Simulation summary

compound & symmetry & experiment & functional & result \\
\hline
TlEr$_2$W$_2$O$_8$(AsO$_4$) & C2/c & - & PBE0 & clamped-ion dielectric permittivity ε(∞) 2.78; lowest zone-center optical phonon frequency 10 cm⁻¹; highest Γ-point phonon frequency including LO–TO splitting 1024 cm⁻¹ \\
famatinite-type Ga$_3$AlAs$_4$ & - & - & HSEsol & clamped-ion dielectric permittivity ε(∞) 10.08; lowest zone-center optical phonon frequency 85 cm⁻¹; highest Γ-point phonon frequency including LO–TO splitting 380 cm⁻¹ \\
CaHgO$_2$ & Cmcm & - & r²SCAN0 & clamped-ion dielectric permittivity ε(∞) 2.99; lowest zone-center optical phonon frequency 4 cm⁻¹; highest Γ-point phonon frequency including LO–TO splitting 770 cm⁻¹ \\
CaSnTe2 & P4/mmm & - & r2SCAN meta-GGA & clamped-ion dielectric permittivity ε(∞) 22.42 \\
calcium monoaluminate & P2$_1$/m & - & r2SCAN meta-GGA & clamped-ion dielectric permittivity ε(∞) 3.00; lowest zone-center optical phonon frequency 153 cm⁻¹; highest Γ-point phonon frequency including LO–TO splitting 848 cm⁻¹ \\
Ca$_2$Zr$_7$O$_{16}$ & P$\bar{1}$ & - & r2SCAN meta-GGA & clamped-ion dielectric permittivity ε(∞) 4.56; lowest zone-center optical phonon frequency 110 cm⁻¹; highest Γ-point phonon frequency including LO–TO splitting 752 cm⁻¹; average frequency ω$_{avg}$ of the polar lattice vibrations 213 cm⁻¹ \\
mercury titanate & R$\bar{3}$ & - & r²SCANh & clamped-ion dielectric permittivity ε(∞) 5.85; lowest zone-center optical phonon frequency 71 cm⁻¹; highest Γ-point phonon frequency including LO–TO splitting 730 cm⁻¹ \\
alpha-manganous sulfide & Fm$\bar{3}$m & electronic permittivity = 6.8 (powder, analysis of reststrahlen reflectance) & HSE06, on the structure from r²SCAN+rVV10 & clamped-ion dielectric permittivity ε(∞) 7.09 \\
HfW2O8 & P213 & - & r²SCANh & clamped-ion dielectric permittivity ε(∞) 3.18; lowest zone-center optical phonon frequency 39 cm⁻¹; highest Γ-point phonon frequency including LO–TO splitting 1059 cm⁻¹ \\
Sb2OSeS & P-1 & - & HSE06+D3 & clamped-ion dielectric permittivity ε(∞) 9.32; lowest zone-center optical phonon frequency 43 cm⁻¹; highest Γ-point phonon frequency including LO–TO splitting 646 cm⁻¹; in-plane birefringence 0.460 \\
gallium orthovanadate & C2/m & - & r²SCAN+U & clamped-ion dielectric permittivity ε(∞) 5.08; lowest zone-center optical phonon frequency 98 cm⁻¹; highest Γ-point phonon frequency including LO–TO splitting 1058 cm⁻¹; lowest IR-active phonon frequency 130 cm⁻¹; static birefringence Δn(0) 4.49 \\
neodymium diselenide & P2$_1$/c & - & r2SCAN meta-GGA & clamped-ion dielectric permittivity ε(∞) 12.72 \\